{"formula": "LiNbO3-type manganese metastannate", "case": "transition: Néel", "xc": "r²SCAN fit to orders, Monte Carlo", "T_N (fit to magnetic configurations) [K]": 82}
{"formula": "blossite (copper(II) pyrovanadate)", "case": "transition: Néel", "experiment": "Néel temperature = 35 K (from the magnetisation, on a polycrystal)", "xc": "r²SCAN fit to orders, Monte Carlo", "T_N (fit to magnetic configurations) [K]": 34}
{"formula": "NaFeO2", "sg": "P41212", "case": "transition: Néel", "experiment": "NaFeO2 (β, Pna21): Néel temperature = 723 K (weak ferromagnetism sets in at same temperature)", "xc": "r²SCAN+U fit to orders, Monte Carlo", "T_N (fit to magnetic configurations) [K]": 714}